{"formula": "ScBi3Ru2O9", "sg": "C2/m", "case": "at 20 GPa", "xc": "SCAN+rVV10", "density of states within about 0.4 eV of the Fermi energy [states/eV per atom]": 0.264, "spin polarization around the Fermi energy [%]": -68.22, "maximum site-projected spin moment [Bohr magnetons]": 0.853}
{"formula": "TiSe2", "sg": "#205", "xc": "GFN1-xTB (tight binding)", "density of states within about 0.4 eV of the Fermi energy [states/eV per atom]": 2.384, "VRH shear modulus G [GPa]": 39.26, "modulus of elasticity (Hill average) [GPa]": 100.5, "Hill-averaged Poisson ratio": 0.279, "aggregate compressional wave velocity V_P [km s⁻¹]": 4.636, "shear sound speed (polycrystalline) [km s⁻¹]": 2.565}
{"formula": "hematophanite (Pb4Fe3O8Cl)", "case": "at 3 GPa", "experiment": "Pb4Fe3O8Cl (P4/mmm): ordered moment = 3.94 μB (for Fe, at 10 K, by neutron diffraction, on a powder)", "xc": "BEEF-vdW", "density of states within about 0.4 eV of the Fermi energy [states/eV per atom]": 0.407, "spin polarization around the Fermi energy [%]": -64.96, "maximum site-projected spin moment [Bohr magnetons]": 3.634}
{"formula": "AmP", "sg": "#166", "xc": "PBEsol", "remark": "not the ground state; doubtful", "density of states within about 0.4 eV of the Fermi energy [states/eV per atom]": 2.011}